Calculated properties

| crystal | space group | system | method | remark | result | lab value |
|---|---|---|---|---|---|---|
| trigonal GaInS2 | P-3m1, #164 | 2D slab, 2 layers | PBEsol+D3(BJ) | - | E_vac − E_CBM 4.27 eV | - |
| tetragonal NiPtCo | P4/nmm, #129 | - | SevenNet-0 (machine-learned potential) | - | B0 252 GPa | - |
| zircon-type yttrium phosphate(110) surface | - | 4.9 Å film | PBEsol | - | ionisation energy 7.40 eV | - |
| orthorhombic GaNi2As(100) surface | Pmn2_1, #31 | 10.4 Å film | vdW-DF2 | - | N(EF) 0.504 states/eV per atom | - |
| NbSiC2 | R3m | (11-20) surface, 8.0 Å film | PBEsol | - | surface formation energy 1.94 J/m2 | - |
| orthorhombic GaScN2 | Pmmn, #59 | neutral V_Ga center, 32-atom cell, from the pure elements | r2SCAN | doubtful: it includes the strain energy of another functional's geometry | formation energy E_f 5.87 eV | - |
| trigonal ZnMg3SiGeO8 | P3m1, #156 | - | PBEsol | - | mean high-frequency relative permittivity 3.265; direction-averaged n(0) 1.807; birefringence n∥ − n⊥ relative to the optic axis -0.013 | - |
| delta-GaSe | P63mc | Si substituting for Ga (site 1 of 4), 4.17% Si | HSE06+D3(BJ) | - | calculated largest gap near EF 1.246 eV; net μ_spin per cell 0.997 μB; maximum local spin moment 0.074 μB | GaSe (P63mc): band gap 3.5 eV (film, 1 layer, 77 K, scanning tunnelling spectroscopy) |
| tetragonal thorium oxysulfide(100) surface | P4/nmm, #129 | 3.9 Å film | r2SCAN | - | E_vac − E_CBM 3.06 eV | - |
| trigonal AlBN2(11-20) surface | P3m1, #156 | 5.7 Å film | r2SCAN+rVV10 | - | ionisation energy 5.30 eV | - |
| Ge2SSe | - | 2D slab | PBE | - | E_vac − E_CBM 3.30 eV | - |
| trigonal VNbN2(11-20) surface | P3m1, #156 | 7.8 Å film | PET-MAD-S 1.6 (machine-learned potential) | - | surface formation energy 1.71 J/m2 | - |
| cubic BiCoZr(110) surface | F-43m, #216 | 10.9 Å film | PBEsol | - | E_vac − E_CBM 3.92 eV | - |
| orthorhombic Cu3Pt(110) surface | Pmmm, #47 | 6.5 Å film | SevenNet-l3i5 (machine-learned potential) | - | surface formation energy 1.39 J/m2 | - |
| hexagonal ReZrSi(10-10) surface | P-62m, #189 | 12.0 Å film | r2SCAN | doubtful: it includes the strain energy of another functional's geometry | surface formation energy 2.90 J/m2 | - |
| 1T-HfSe2 | P-3m1 | sheet, 4 layers | PBE+D3(BJ) | - | ionisation energy 5.43 eV | - |
| orthorhombic TiZrPbSrO6 | Pmm2, #25 | - | rSCAN | doubtful: it includes the strain energy of another functional's geometry | alloy formation enthalpy from the P4mm parent compounds Pb2ZrTiO6 and Sr2ZrTiO6 3.288 meV/atom | - |
| alpha-CsCl | Pm-3m | - | MACE-MPA-0+D3(BJ) (machine-learned potential) | - | volume 35.3 Å3/atom | volume 34.84 Å³/atom (diffraction) |
| eta-MgZn2 | P63/mmc | In substituting for Mg, 1 in 12 | PBEsol | - | cell length a 5.150 Å; c-axis lattice parameter 8.364 Å; average distance from the dopant site to its 16 nearest neighbors 3.073 Å; lattice volume change on a per-atom basis 0.825 % | - |
| orthorhombic PbZnCdO4 | Pmma, #51 | - | r2SCAN | - | volume 13.5 Å3/atom | - |
| monoclinic Fe5Mn | P2/m, #10 | - | MEAM (force field) | without LO-TO splitting | highest optical phonon frequency at Γ 273 cm⁻¹ | - |
| MoNb | - | slab model of the (100) surface, about 8 Å thick | RPBE | - | electronic density of states near the Fermi level (within about 0.2 eV) 1.118 states/eV per atom | - |
| rhombohedral GeSnC2(11-20) surface | R3m, #160 | 6.8 Å film | WC | - | workfunction 4.27 eV | - |
| B2 CoGa(110) surface | Pm-3m, #221 | 12.2 Å film | PBEsol | - | workfunction 4.94 eV | - |
| monoclinic magnesium metasilicate | C2/m, #12 | - | HSE06@PBE | - | calculated electronic band gap 6.29 eV | MgSiO3 (enstatite, Pbca): band gap 8.8 eV (300 K, normal-incidence specular reflectance) |
| rhombohedral NbTaCN | R3m, #160 | neutral Ta_Nb center, 28-atom cell, from the pure elements | r2SCAN | - | formation energy E_f 0.14 eV | - |
| orthorhombic bismuth selenobromide | Pnma, #62 | - | PBEsol | - | volume 29.5 Å3/atom | - |
| Co | Fm-3m | (111) surface, 10.0 Å film | PBEsol | - | surface formation energy 2.48 J/m2 | Co (Fm-3m): mean surface energy 1.95 J/m² (solid-vapour, near melting point) |
| rhombohedral Al2NP(11-20) surface | R3m, #160 | 7.0 Å film | PBEsol | - | calculated electronic band gap 1.30 eV | - |
| rhombohedral NiCoSi4 | R-3m, #166 | - | RPBE | - | electronic density of states near the Fermi level (within about 0.4 eV) 0.198 states/eV per atom | - |
| hexagonal Co2Rh | P-6m2, #187 | - | LDA | doubtful: it includes the strain energy of another functional's geometry | ΔEf 0.14 eV/atom | - |
| trigonal Ga6As5N | P31m, #157 | - | r2SCAN | - | ΔEf -0.39 eV/atom | - |